Computed values

Q: What does r2SCAN meta-GGA give for a F_{i}⁰ center in K4H2ClBr (space group P2/m, #10) (32-site supercell)?
A: The total magnetization of the cell is 1 Bohr magnetons.

Task: estimate the MS2 result for ZnNiGeO4 (space group Cmcm, #63) (remark: not the ground state).
Answer: calculated maximum gap around the Fermi energy 1.451 eV and calculated E_gap (HOMO-LUMO) 1.451 eV

Task: estimate the r2SCAN meta-GGA result for an In_{Sn} center in Sn2Al3ZnCa3 (space group P31m, #157) (1-in-12 replacement).
Answer: lattice parameter a 7.328 Å, c-axis length 4.492 Å, mean distance between the dopant and its 9 nearest neighbours 3.063 Å and volume change per atom -0.042 %

Task: estimate the MACE-MPA-0 (machine-learned potential) result for V2AlTiC4 (space group C2/m, #12).
Answer: modulus of rigidity (Hill average) 122.3 GPa, E_VRH 317.9 GPa, Voigt-Reuss-Hill Poisson ratio ν_VRH 0.299, v_L (polycrystal) 9.276 km/s, polycrystalline shear wave velocity 4.965 km/s and Debye temperature from elastic constants 782.2 K

Task: estimate the MACE-MPA-0 (machine-learned potential) result for a V_{Cu}⁰ center in Cu4PdPt4 (space group I4/mmm, #139) (27-atom host supercell, chemical potentials taken from the elemental phases).
Answer: formation energy 1.31 eV

Task: estimate the DFT (PBEsol) result for a Sb_{Fe}⁰ center in double perovskite FeCa2SbO6 (40-atom host supercell, chemical potentials taken from the elemental phases) (remark: not the ground state).
Answer: formation energy 0.43 eV

Task: estimate the DFT (PBEsol) result for the (110) surface of Ca2PdIn (space group P4/mmm) (9.9 Å film).
Answer: DOS within ~0.2 eV of E_F 0.496 states/eV per atom

Task: estimate the r2SCAN meta-GGA result for a Zr_{Ti} center in AgNi2Ti2 (space group P4/mbm, #127) (1-in-12 replacement).
Answer: ΔE_sub -0.02 eV

Task: estimate the DFT (PBEsol) result for a (010)-oriented IrWO4 surface (space group Cmmm, #65) (13.4 Å thick).
Answer: DOS within ~0.2 eV of E_F 0.354 states/eV per atom

Q: What does HSE06 hybrid DFT give for a V_{Cd}⁰ center (site 5 of 8) in ordered CdS0.375Se0.625 (space group P3m1, #156) (48-site supercell) (remark: doubtful: the moment doesn't fit the electron count, so bands are partly filled on this k-mesh)?
A: The calculated maximum gap around the Fermi energy is 1.172 eV, the calculated E_gap (HOMO-LUMO) is 0.000 eV, the total magnetization of the cell is 1 Bohr magnetons and the max. atomic spin moment m_s is 0.452 Bohr magnetons.

Task: estimate the DD-PBE0 result for WO3 (space group R-3c, #167).
Answer: calculated band gap 1.79 eV
In experiments on WO3 (P21/c), the band gap is 2.72 eV.

Task: estimate the r2SCAN meta-GGA result for an Au_{Ag} center in Fe2CuAgO4 (space group P-6m2, #187) (1-in-4 replacement).
Answer: ΔE_sub 0.10 eV

Q: What does r2SCAN meta-GGA give for ordered Zr0.5Ti0.5Pd7 (space group P4/mmm, #123)?
A: The lattice parameter a is 5.559 Å and the c-axis length is 7.873 Å.

Task: estimate the HSE06+D3 result for ZnTe (space group R-3m, #166).
Answer: lattice parameter a 4.300 Å, c-axis length 21.17 Å, calculated density 5.671 g/cm^3, mean nearest-neighbor separation 2.647 Å and mean nearest-neighbour (NN) distance of tellurium for a coordination number of 4 2.686 Å
When ZnTe (sphalerite type, F-43m) is measured, the density is 5.641 g/cm³ (298 K, X-ray diffraction).

Task: estimate the r2SCAN meta-GGA result for AlAu (space group I4/mcm, #140).
Answer: cell volume per atom 22.9 Å³/atom

Q: What does DFT (PBEsol) give for LiNbO3-type TiMgO3 (space group R3c, #161)?
A: The K_0 is 171 GPa.
In the lab, TiMgO3 (R-3) shows a bulk modulus of 161 GPa (single crystal, high-pressure single-crystal X-ray diffraction).